DFT results

1. Hf3NbO8 [Amm2]: DFT-PBE formation energy -3.20 eV per atom
2. rutile SnO2, +1.5% biaxial strain in the (001) plane, other dimensions held: DFT-PBE (remark: doubtful) energy relative to the unstrained cell 5.362 meV/atom
3. Li2TiWO6 [P4/m], on the lattice of Li2SnWO6: DFT-r2SCAN theoretical band gap 1.86 eV
4. SmCoGa [Pnma]: DFT-PBE formation energy -0.28 eV per atom
5. MoSeTe [R3m], +2.25% shear strain between [1-100] and [11-20]: PBE+D3(BJ) lowest optical phonon at the zone centre (negative if imaginary) 138.6 cm⁻¹
6. W2Se3Te [P3m1], +0.5% biaxial strain in the (0001) plane: DFT-r2SCAN hole mass (harmonic mean over directions) 0.952 m_e
7. CdZnV2O7 [C2], +1.5% biaxial strain in the (001) plane: DFT (LDA) lattice constant a 6.672 Å, lattice constant b 8.749 Å, lattice constant c 4.857 Å, density 4.710 g/cm³, mean distance to the nearest neighbour 1.774 Å, shortest distance from Zn to its first shell of neighbours 2.048 Å
8. TaMo2CrN4 [P3m1], at 3 GPa: DFT (LDA) (remark: doubtful) density of states within about 0.2 eV of the Fermi level 0.381 states/eV per atom
9. WMo2ReS8 [Cm], -4.5% uniaxial strain along [010]: PBE+D3(BJ) density of states within about 0.4 eV of the Fermi level 0.201 states/eV per atom, energy relative to the unstrained cell 24.26 meV/atom, uniaxial stress, positive in tension -10.68 GPa
10. CuBr [P6_3mc], on the lattice of CuCl: DFT-PBE mean distance to the nearest neighbour 2.337 Å, mean distance from the Br site to its 4 nearest neighbours 2.349 Å
11. TiO2 [Fm-3m], on the lattice of ZrO2: DFT (LDA) theoretical band gap 0.87 eV; vs measured: unstrained TiO2 (phase not stated): band gap = 3.0 eV (bulk)
12. layered perovskite K2NiF4: DFT (LDA) (remark: doubtful: the gap is so narrow that the bands may be crossed or inverted) theoretical band gap 0.09 eV
13. HfWCSi [R3m]: PET-OMat-S (machine-learned potential) elastic constant C44 18.07 GPa, Poisson's ratio (Hill average) 0.408, longitudinal speed of sound in a polycrystal 4.510 km/s, transverse speed of sound in a polycrystal 1.775 km/s, elastic Debye temperature 246.5 K
14. InVSe4 [P2_1/c]: MACE-MPA-0 (machine-learned potential) formation energy -0.41 eV per atom
15. Si4GeC3 [P-43m], +2% uniaxial strain along [111]: DFT-PBE (remark: doubtful) density of states within about 0.2 eV of the Fermi level 0.105 states/eV per atom
16. Mn3GaN [Pm-3m]: DFT-PBE volume 10.8 Å³ per atom; vs measured: volume = 11.85 Å³/atom (diffraction)
17. Rb4KNaAu2O2 [P4/mmm]: PBEsol+D3 volume 28.2 Å³ per atom
18. Mn3Fe2RuAs3 [Amm2], -0.8% uniaxial strain along [100]: DFT-PBE longest distance from Mn to its first shell of neighbours 2.880 Å, mean transverse strain 0.353 %
19. GeBiInSe4 [I-4m2]: DFT-PBEsol density 6.671 g/cm³, mean distance to the nearest neighbour 2.785 Å, lattice constant a 5.681 Å, lattice constant c 10.99 Å, mean distance from the In site to its 6 nearest neighbours 2.808 Å
20. HfSSe [P3m1]: GW (G0W0@PBE) theoretical smallest direct gap 2.392 eV
21. BiRuFe2O6 [R3]: SevenNet-0 (machine-learned potential) lowest optical phonon at the zone centre (negative if imaginary) 101.1 cm⁻¹
22. cubic Co3O4: DFT-PBEsol (remark: doubtful: a reported test of magnetic order or of stability may not show what is said of it) magnetic moment 0.43 μB per atom
23. InAlN2 [Pmc21], +0.8% biaxial strain in the (001) plane: PET-OMat-S (machine-learned potential) lowest optical phonon at the zone centre (negative if imaginary) 96.47 cm⁻¹
24. ScTi3C4 [Cmmm]: DFT-PBEsol volume 10.4 Å³ per atom